SrInN (P4/nmm)
functional: r²SCAN
remark: without LO-TO splitting
ω$_{max}$(Γ): 614 cm^-1

calcium selenogallate (No. 97)
functional: GGA-PBEsol
remark: without LO-TO splitting
ω$_{max}$(Γ): 286 cm^-1

TaPd$_5$ (No. 65), under biaxial strain of +0.8% in the (010) plane
functional: r²SCAN
remark: without LO-TO splitting
ω$_{max}$(Γ): 211 cm^-1

L21 MnIr$_2$Ga
functional: HSE12
remark: without LO-TO splitting
ω$_{max}$(Γ): 267 cm^-1

WZ indium(III) phosphide, +1.5% uniaxial strain parallel to [1$\bar{1}$00]
functional: r²SCAN
remark: without LO-TO splitting
ω$_{max}$(Γ): 330 cm^-1
measured: unstrained InP (zincblende, F-43m): highest zone-centre phonon = 308.2 cm⁻¹ (4.2 K, quoted from earlier work)

LaCoP (No. 109), +1.6% biaxial strain in (001), no Poisson relaxation
functional: HSE
remark: without LO-TO splitting
ω$_{max}$(Γ): 294 cm^-1

CsYSSe (No. 160)
functional: PET-OMAD-S (machine-learned potential)
remark: without LO-TO splitting
ω$_{max}$(Γ): 251 cm^-1

RbClF$_6$ (No. 166), constrained to the RbBrF$_6$ lattice
functional: GGA-PBEsol
remark: without LO-TO splitting
ω$_{max}$(Γ): 590 cm^-1

PtS2Cl6 (P-1)
functional: optB88-vdW
remark: without LO-TO splitting
ω$_{max}$(Γ): 454 cm^-1

TiSiC$_2$ (No. 115)
functional: r²SCAN
remark: without LO-TO splitting
ω$_{max}$(Γ): 774 cm^-1

ScTlTe3 (Cmc21), on the lattice of ScInTe3
functional: r2SCAN+D3(BJ)
remark: without LO-TO splitting
ω$_{max}$(Γ): 234 cm^-1

RhCuTe4 (P2/m), -0.8% uniaxial strain along [100]
functional: SevenNet-l3i5 (machine-learned potential)
remark: without LO-TO splitting
ω$_{max}$(Γ): 187 cm^-1